Simulation summary

[vdW-DF-C09] tetragonal rubidium niobium oxide (Rb3NbO4) (#121), +4.5% biaxial strain in the (100) plane (remark: doubtful): hole mass (harmonic mean over directions) = 3.572 m_e
[DFT-r2SCAN] orthorhombic InGa4P2As3 (#44): hole mass (harmonic mean over directions) = 0.328 m_e
[DFT-r2SCAN] RhC6N6H3 (P-31m), -2.4% biaxial strain in the (0001) plane (remark: doubtful): hole mass (harmonic mean over directions) = 2.799 m_e
[AM05] rhombohedral cesium potassium silver antimonide (Cs3K2AgSb2) (#166), -1.2% biaxial strain in the (10-10) plane (remark: doubtful): hole mass (harmonic mean over directions) = 1.220 m_e
[DFT-HSE06] B-tantalum pentoxide, -3% uniaxial strain along [100] (remark: doubtful): hole mass (harmonic mean over directions) = 3.378 m_e
[r2SCAN+D3(BJ)] tetragonal Li10SiP2Se12 (#105), +1% uniaxial strain along [100] (remark: doubtful): hole mass (harmonic mean over directions) = 2.222 m_e
[SCAN] LiSeAsS (Cm), +1% biaxial strain in the (100) plane: hole mass (harmonic mean over directions) = 0.325 m_e, energy relative to the unstrained cell = 0.865 meV/atom, mean in-plane stress, positive in tension = 0.870 GPa
[PBEsol+U+SOC] tetragonal GdAgOS (#129): hole mass (harmonic mean over directions) = 0.506 m_e, largest spin moment on one atom = 6.811 μB, largest orbital moment on one atom, in size = 0.008 μB
[DFT-PBEsol] orthorhombic tin zirconium oxide (SnZrO3) (#38), -0.5% biaxial strain in the (010) plane: hole mass (harmonic mean over directions) = 0.526 m_e, energy relative to the unstrained cell = 0.505 meV/atom, mean in-plane stress, positive in tension = -0.878 GPa
[MGGAC] tetragonal potassium lithium chromium oxide (KLiCrO4) (#82), +1% biaxial strain in the (001) plane (remark: doubtful): hole mass (harmonic mean over directions) = 6.440 m_e
[DFT-r2SCAN] 2H-tungsten diselenide, +1.12% shear strain between [11-20] and [1-100]: hole mass (harmonic mean over directions) = 0.842 m_e [measured: WSe2 (monolayer, P63/mmc): hole mass 0.45 m_e (monolayer, temperature dependence of Shubnikov-de Haas oscillation amplitude)]
[DFT-PBEsol] rhombohedral potassium lithium niobium sulfide (KLiNb2S6) (#146), +1% biaxial strain in the (10-10) plane: hole mass (harmonic mean over directions) = 0.657 m_e, energy relative to the unstrained cell = 0.644 meV/atom, mean in-plane stress, positive in tension = 0.493 GPa